SmCo2RuB2(021) surface [Cmmm, orthorhombic] / DFT-r2SCAN / surface energy 2.2 J/m2
Nb2OsAl3 [P6_3/mmc, hexagonal] / DFT-r2SCAN / mean energy of a set of vacancies 2.49 eV
brookite TiO2 [Pbca], (021) surface / DFT-r2SCAN / adsorption energy of H2O on a metal or metalloid ion -1.16 eV / adsorption energy of NH3 on a metal or metalloid ion -1.25 eV / adsorption energy of H2O on a metal or metalloid ion less that of NH3 0.09 eV
Ca3Al7Si5 [P31m, trigonal] / DFT-r2SCAN / calculated band gap 0.0 eV
copper iron sulfide (CuFeS2) [I-42d, tetragonal] / DFT-r2SCAN / bulk modulus 83 GPa; vs experiment: bulk modulus 77 GPa (chalcopyrite, tetragonal, 300 K, high-pressure powder neutron diffraction)
ordered Na0.5Li2.5Ga3.5Al0.5SbTe6 [P1, triclinic] / DFT-r2SCAN / volume 30 Å³/atom
AlMo7Si15PO48 [P1, triclinic] / r2SCAN+U / calculated band gap 1.4 eV
ErPd3Ge2 [C2/m] / DFT-r2SCAN / energy of formation -0.8 eV/atom
Cs7K2Ag3As2I6 [R-3m, rhombohedral] / DFT-HSE06 / calculated least direct gap 2.17 eV / calculated band gap with spin-orbit coupling 2.10 eV
TiTa2N5 [Cmcm, orthorhombic] / DFT-r2SCAN / volume 12 Å³/atom
BC8 tin / DFT-PBEsol / calculated band gap 0.0 eV; vs experiment: Sn (α): band gap 0.0 eV (300 K, direct)
Rb3TlBi4Se8 [R-3m], neutral Bi vacancy, Bi-rich / r2SCAN+rVV10 / defect formation energy 3.2 eV
Ba2TaMoO6 [Fm-3m] / r2SCAN+U / volume 14 Å³/atom
PtSeS [P3m1] / r2SCAN+rVV10 / density 8.55 g/cm³ / energy above competing phases 11 meV/atom / cohesive energy 4.40 eV/atom
Mg2Be3(PO4)3(OH)·6H2O [P63], (10-10) surface / DFT-r2SCAN / surface energy 0.6 J/m2
Co2FeAl(101) surface [P4/mmm, tetragonal] / DFT-r2SCAN / surface energy 2.8 J/m2